Within DFT (PBEsol), rhombohedral Al2GaInO6 (R3) is found to have a theoretical smallest direct gap of 3.362 eV.
Within PET-MAD-S 1.6 (machine-learned potential), orthorhombic In4O4SSe (Pmmm) (-1% biaxial strain in the (001) plane) is found to have a volume of 17.1 Å³/atom.
Within rev-vdW-DF2, orthorhombic PdS2 (Pbca) (remark: doubtful: it relaxed to a cell whose proportions differ from the given one's by over 8%) is found to have a density of states within about 0.4 eV of the Fermi level of 0.322 states/eV per atom.
Within GLLB-SC, w-BN (P63mc) is found to have a theoretical band gap of 7.72 eV. In experiments on BN (hexagonal (h-BN), P63/mmc), the band gap is 5.8 eV (reflection).
cubic Al4ZnMgSe8 (F-43m) was studied in DFT (PBEsol), where its volume equals 21.5 Å³/atom.
tetragonal barium aluminum tantalate (Ba2AlTaO6) (P4/mmm) was studied in DFT-LDA, where its volume equals 12.4 Å³/atom.
Within DFT (PBEsol), C54 titanium digermanide (Fddd) (+1.5% uniaxial strain along [010]) is found to have a lattice constant a of 4.986 Å, a lattice constant b of 8.655 Å, a lattice constant c of 8.724 Å, a density of 6.814 g/cm³, a mean distance to the nearest neighbour of 2.610 Å and a shortest distance from Ge to its first shell of neighbours of 2.610 Å. As measured, TiGe2 (Fddd) has a = 8.618, b = 5.037, c = 8.796 Å (powder XRD, on the paper's own axes). As measured, unstrained TiGe2 (TiSi2 type, Fddd) has a density of 6.69 g/cm³ (X-ray).
InScN2 (P3m1) was studied in DFT (PBE), where its mean electron mass equals 0.20 m_e.
hexagonal HfBaSi3O9 (P-6c2) (+1.6% biaxial strain in the (0001) plane) was studied in r2SCAN meta-GGA, where its mean in-plane stress, positive in tension equals 2.809 GPa.
Within LAK, CdAl2O4 (Fd-3m) (on the lattice of CdGa2O4) (remark: doubtful) is found to have a hole mass (harmonic mean over directions) of 0.801 m_e.
Within DFT (PBEsol), tetragonal Ni3Pd3FeMn (P4mm) (-0.5% biaxial strain in the (001) plane) is found to have a theoretical band gap of 0.00 eV.
Within DFT (PBE), tetragonal In2ScYN4 (I4/mmm) is found to have an energy of formation of -0.70 eV/atom.
rock-salt TaC (Fm-3m) (+2.25% biaxial strain in the (110) plane) was studied in DFT (PBE), where its density of states within about 0.2 eV of the Fermi level equals 0.320 states/eV per atom and its mean Fermi velocity equals 9.277 10⁵ m/s.
orthorhombic ordered Mg0.25Zn0.75Te (Pmm2) was studied in DFT (PBE), where its volume equals 30.8 Å³/atom.
Within DFT (PBE), orthorhombic MoW2NbS8 (Imm2) is found to have a theoretical band gap of 0.00 eV.
orthorhombic NbFeS4 (Cmmm) was studied in DFT (PBEsol), where its density of states within about 0.4 eV of the Fermi level equals 0.696 states/eV per atom and its largest spin moment on one atom equals 1.183 μB.
WC-type niobium nitride was studied in DFT (PBE), where its elastic constant C33 equals 761.9 GPa, its elastic constant C44 equals 213.9 GPa, its Poisson's ratio (Hill average) equals 0.223, its longitudinal speed of sound in a polycrystal equals 8.583 km/s, its transverse speed of sound in a polycrystal equals 5.124 km/s and its elastic Debye temperature equals 760.5 K. In experiments on NbN (hexagonal epsilon-NbN, P63/mmc), the Poisson's ratio is 0.272 (ceramic, 300 K, ultrasonic interferometry), the longitudinal speed of sound is 8.77 km/s (ceramic, 300 K, ultrasonic interferometry) and the transverse speed of sound is 4.91 km/s (ceramic, 300 K, ultrasonic interferometry). In experiments on NbN (phase not stated), the Debye temperature is 309 K.
Within WC, Cs2AgPBr6 (P4/mmm) is found to have a theoretical band gap of 0.00 eV.
α-SnS (Pnma) was studied in GW (G0W0 from PBE), where its theoretical smallest direct gap equals 1.373 eV. Experimentally, it has a smallest direct gap of 1.28 eV (orthorhombic puckered-layer (Pmcn), 300 K, polarized reflection/transmission).
hexagonal Sc5GaN6 (P-6m2) was studied in PET-OMat-S (machine-learned potential), where its volume equals 13.3 Å³/atom.
Within DFT (PBEsol), TiSiC2 (R3m) (+1% biaxial strain in the (0001) plane) is found to have a volume of 11.8 Å³/atom.
rhombohedral GaBP2 (R3m) was studied in DFT (PBEsol), where its elastic constant C13 equals 49.83 GPa, its elastic constant C33 equals 281.9 GPa, its elastic constant C44 equals 73.43 GPa, its Poisson's ratio (Hill average) equals 0.208, its Vickers hardness (empirical estimate) equals 12.20 GPa and its longitudinal speed of sound in a polycrystal equals 7.608 km/s.
Within DFT-LDA, nickel (Ni) is found to have an elastic Debye temperature of 529.9 K. When it is measured, the Debye temperature is 390 K (fcc).
Within AM05, PbSnSe2 (R-3m) is found to have a volume of 27.5 Å³/atom.
Within r2SCAN meta-GGA, an isolated sheet of ScTeCl is found to have an electron affinity of 4.90 eV.
orthorhombic PdPt3Mo2 (Pmm2) (+1% biaxial strain in the (001) plane) was studied in LDA (VWN), where its density of states within about 0.2 eV of the Fermi level equals 0.626 states/eV per atom.
Within PET-OMAD-S (machine-learned potential), HfTi3Si4 (Pmmm) (+1% uniaxial strain along [010]) is found to have a volume of 15.0 Å³/atom.
NbAl2 (I4/mmm) (at 6 GPa) was studied in r2SCAN meta-GGA, where its volume equals 15.6 Å³/atom.
cubic CoRh (Fd-3m) was studied in SevenNet-l3i5 (machine-learned potential), where its transverse speed of sound in a polycrystal equals 2.778 km/s and its elastic Debye temperature equals 396.8 K.
Within r²SCAN+D3(BJ), tetragonal Hf2LaKO6 (I-42m) (remark: without LO-TO splitting) is found to have a top optical phonon of 819 cm-1.
monoclinic CoPdSi2 (P2_1/m) was studied in r²SCAN+rVV10 (remark: doubtful: the k-mesh, or the interpolation on it, may be too coarse), where its density of states within about 0.2 eV of the Fermi level equals 0.290 states/eV per atom.
tetragonal AgCo2 (I4/mcm) was studied in EAM (force field) (remark: without LO-TO splitting), where its top optical phonon equals 296 cm-1.